DFT (PBEsol) predicts that MgMnOSe [Pm] (+2% biaxial strain in the (010) plane, other dimensions held) has a magnetic moment of 0.00 μ_B/atom.
RPBE gives Ti5TaC4 [P3m1] a magnetic moment of 0.07 μ_B/atom.
WC predicts that rhombohedral perovskite CsGeCl₃ (+1.5% (0001) biaxial strain) has a V/N of 29.7 Å^3/atom.
RPBE gives rhombohedral Co6 Zr7 [R3̄m] (keeping the Nb₇Co₆ lattice) a DOS within ~0.4 eV of EF of 0.981 states/eV per atom.
rigid-ion Morse (force field) predicts that α-LiAlO2 [R-3m] (-0.5% biaxial strain in the (11-20) plane) has an E(ε) − E(0) of 0.464 meV atom⁻¹ and an average of the two in-plane principal stresses (tension taken as positive) of -1.887 GPa.
DFT (PBEsol) predicts that Ba2FeNbO6 [Fm-3m] has a magnetic moment of 0.49 μ_B/atom.
DFT (r2SCAN) predicts that monoclinic Al2 As3 In4 P3 [Cm] has an effective mass of electrons of 0.10 mₑ.
PBE+D3(BJ) predicts that orthorhombic Al1 B3 Ga2 N6 [Amm2] (pressure: 1.5 GPa) has a unit cell dimension a of 6.330 angstrom, a b of 2.771 angstrom, a unit cell dimension c of 15.17 angstrom, a ρ of 3.532 g/cm³, an average nearest-neighbor distance of 1.565 angstrom and a d_min(Al–first shell) of 1.702 angstrom.
DFT (PBE) gives tetragonal Au1 Co2 [I4/mmm] a polycrystalline longitudinal elastic wave velocity vl of 4.344 km/s, a polycrystalline transverse sound velocity of 2.125 km/s and a Debye characteristic temperature from elastic data of 299.0 K.
HSE06@PBE predicts that rhombohedral N8 Si3 Zr3 [R3] (+2.4% (0001) biaxial strain) has a calculated band-gap energy of 3.78 eV.
PBE+U gives Ba2Sr3Cr5O15 [P4mm] a calculated Eg sampled on the k-grid (possibly larger than the full-zone gap, set to 0 when less than 0.1 eV) of 0.00 eV.
PET-OMAD-S (machine-learned potential) gives orthorhombic Cu3 O5 Sr2 [Immm] a V/N of 12.2 Å^3/atom.
HSE06@PBE gives zinc-blende GaAs [F-43m] (-1% biaxial strain in the (110) plane) a calculated band-gap energy of 1.33 eV. Experiment gives unstrained GaAs (F-43m) a band gap of 1.4 eV (300 K).
PET-OMat-S (machine-learned potential) predicts that ZrTiGe2Si2 [C2] (+3% biaxial strain in the (001) plane) has a V/N of 17.3 Å^3/atom.
DFT (PBE) predicts that hexagonal La4 N2 O3 [P6̄m2] (pressure: 4.5 GPa) has a unit cell dimension a of 7.227 angstrom, a unit cell dimension c of 3.518 angstrom, a ρ of 6.590 g/cm³, an average nearest-neighbor distance of 2.422 angstrom, a d_min(N–first shell) of 2.682 angstrom and a longest N–neighbour distance in the first coordination sphere of 2.776 angstrom.
RPBE gives a sheet of Hf2 S3 Se1 (uniaxial strain of +3% in the sheet plane, transverse to the shortest primitive vector) a valence band maximum below the vacuum level of 6.04 eV.
rev-vdW-DF2 gives orthorhombic Fe1 H4 Na1 [Cmmm] a ρ of 2.457 g/cm³, an average nearest-neighbor distance of 1.701 angstrom, a unit cell dimension a of 6.448 angstrom, a b of 6.612 angstrom, a unit cell dimension c of 2.627 angstrom and an average nearest-neighbor distance at the 4-coordinate Na site of 2.106 angstrom.
DFT (PBEsol) gives hexagonal La₂O₃ [P3̄m1] a calculated band-gap energy of 3.78 eV. When it is measured, the band gap is 6.0 eV.
GW (G0W0 from PBE) predicts that trigonal Al1 In1 N3 Sc1 [P3m1] (+0.5% (0001) biaxial strain) has a calculated lowest direct bandgap of 3.421 eV.
r2SCAN+D3(BJ) predicts that tetragonal Li1 S2 Sb1 [P4/mmm] (remark: doubtful: it includes the strain energy of another functional's geometry) has a structural energy difference relative to the P3m1 form of -87.40 meV atom⁻¹.
HSE06@PBE predicts that InGa2AlS6 [R3] has a calculated band-gap energy of 1.66 eV.
PBE+U gives TlVO2 [P212121] a magnetic moment of 0.50 μ_B/atom.
PET-MAD-S 1.6 (machine-learned potential) predicts that rhombohedral Hf1 La2 O6 Pb1 [R3̄] (-1.5% (0001) biaxial strain) has an E(ε) − E(0) of 6.165 meV atom⁻¹ and an average of the two in-plane principal stresses (tension taken as positive) of -4.109 GPa.
DFT (PBEsol) gives a sheet of Cd1 Cl2 (+1.6% in-plane biaxial strain) a lowest ω_opt(Γ) (< 0 if imaginary) of 125.2 cm^-1.
DFT (LDA) gives rhombohedral C1 Si1 V2 [R3̄m] a DOS within ~0.2 eV of EF of 1.020 states/eV per atom and a mean Fermi speed of 2.774 10⁵ m/s.
DFT (PBE) gives tetragonal Ba1 O6 Pb1 Sn2 [P4₂/mcm] a V/N of 14.4 Å^3/atom.
LAK gives tetragonal Al1 In5 P6 [P4̄m2] (remark: doubtful: it includes the strain energy of another functional's geometry) a formation energy per atom of -0.51 eV atom⁻¹.
DFT (LDA) gives rutile-type WO₂ a V/N of 10.8 Å^3/atom. When WO2 (P21/c) is measured, the volume is 11.09 Å³/atom (diffraction).
DFT (PBE) predicts that orthorhombic Al9 Nb1 Ta2 [Fmmm] (uniaxial strain ∥ [001]: +1.6%, transverse dimensions constant) has an average nearest-neighbor distance of 2.728 angstrom, a d_min(Ta–first shell) of 2.728 angstrom and a longest Ta–neighbour distance in the first coordination sphere of 2.899 angstrom.
EAM (force field) gives trigonal Ni2 Pd1 [P3̄m1] a V/N of 12.5 Å^3/atom.
MACE-MPA-0 (machine-learned potential) gives cubic Ga1 Lu2 Mg1 [Fm3̄m] an isotropic shear modulus μ (Hill approximation) of 29.41 GPa, an isotropic Young's modulus in the Voigt–Reuss–Hill (VRH) scheme of 75.09 GPa, an elastic stiffness constant C11 of 78.00 GPa, an elastic stiffness constant C12 of 45.05 GPa, an elastic stiffness constant C44 of 43.33 GPa and a Hill-averaged Poisson ratio of 0.277.
r2SCAN+rVV10 gives monoclinic H12 N6 Ni1 O4 [C2/m] (+2.4% strain applied along the [010] axis) a V/N of 7.9 Å^3/atom.